Simulation summary

Compound  Space group  System  Method  Result  experiment
magnesium aluminum oxide spinel  -  -0.8% uniaxial strain parallel to [110]  r2SCAN meta-GGA  ρ_calc 3.599 g cm⁻³; ⟨d_NN⟩ 1.915 Å; minimum distance from Al to its nearest neighbors 1.910 Å; longest Al–X distance (X = first-shell neighbor) 1.920 Å; strain averaged over the two transverse directions 0.209 %  unstrained MgAl2O4 (spinel, Fd-3m): density 3.6 g/cm³ (298 K)
Sc2PN  No. 123  at a pressure of 3 GPa  HSE06 hybrid DFT  computed band gap 0.00 eV  -
B2 TiRu  -  -  vdW-DF-cx  mean atomic volume 14.3 A^3/atom  volume 14.42 Å³/atom (diffraction)
γ′-trinickel aluminide  -  -  PET-OMat-S (machine-learned potential)  mean atomic volume 11.2 A^3/atom  -